First-principles data

compound, symmetry, system, measured, method, remark, result
orthorhombic TaReSi, "Ima2, orthorhombic", (100) plane strained biaxially by +0.5%, -, r²SCAN, -, cell volume per atom 15.0 Å³/atom
α-quartz germanium dioxide, "P3221, trigonal", -, highest zone-centre phonon 960 cm⁻¹ (Raman), GGA-PBEsol, without LO-TO splitting, highest phonon wavenumber at q = 0 (without LO–TO splitting) 903 cm-1
CaH2O2, P-3m1, "+4.5% biaxial strain in the (0001) plane, other dimensions held", -, PBE+D3(BJ), -, calculated minimum direct band gap 3.903 eV
monoclinic TeSe5, "C2, monoclinic", (001) plane strained biaxially by +1.2%, -, PBE+D3(BJ), -, cell volume per atom 25.9 Å³/atom
hexagonal lanthanum oxide, "P-3m1, trigonal", -, La2O3 (Ia-3): volume 18.62 Å³/atom (diffraction), GGA-PBEsol, -, cell volume per atom 16.0 Å³/atom
tetragonal HfZrO4 (HZO), "I-4m2, tetragonal", -, -, GGA-PBEsol, -, unit-cell parameter a 3.980 Å; cell length c 10.57 Å; crystallographic density Dx 6.617 g/cm^3; mean nearest-neighbour distance 2.055 Å; closest interatomic contact involving zirconium 2.059 Å
CdZnS2, Ima2, -3% biaxial strain in the (100) plane, -, GGA-PBE, -, electron effective mass 0.15 m_e
trigonal In3PAsSb, "P3m1, trigonal", -, -, PET-MAD-S 1.6 (machine-learned potential), -, G_Hill 24.15 GPa; Young's modulus E in the Hill approximation 62.93 GPa; elastic tensor component C11 88.21 GPa; elastic tensor component C12 36.84 GPa; elastic tensor component C13 31.72 GPa; elastic tensor component C33 101.8 GPa